Simulation summary

Crystal & Space group & Case & Functional & Calculated E$_{gap}$ [eV] & experimental value \\
\hline
tetragonal SrRh$_{2}$Ga$_{2}$ & No. 139 & - & HISS+SOC & 0.00 & - \\
orthorhombic BiInSe$_{3}$(010) surface & No. 62 & 4.1 Å film & HSE06 & 2.45 & BiInSe3 (alloy, R-3m): band gap 0.85 eV (film, optical) \\
Ti4MoN4 & I4/m & (101) surface, 10.7 Å film & r²SCAN+SOC & 0.00 & - \\
trigonal Ni$_{2}$AuInSb(11$\bar{2}$0) surface & No. 156 & 8.5 Å film & LDA & 0.00 & - \\
alpha-V2O5 & Pmmn & (100) surface, 7.1 Å film & HSE06 & 3.98 & bulk V2O5 (Pmmn): band gap 2.35 eV \\
tetragonal Y$_{4}$ScAg$_{5}$(101) surface & No. 123 & 10.3 Å film & HSE06 & 0.00 & - \\
tetragonal SrRuRhSi$_{2}$(100) surface & No. 119 & 4.2 Å film & PBEsol & 0.00 & - \\
Y3GaO & Cmcm & - & PBEsol & 0.00 & - \\